crystal & symmetry & method & volume [Å³/atom] & experimental value \\
\hline
KYbS2 & P63/mmc & r2SCAN & 24.8 & KYbS2 (R-3m): volume 24.70 Å³/atom (301 K, diffraction) \\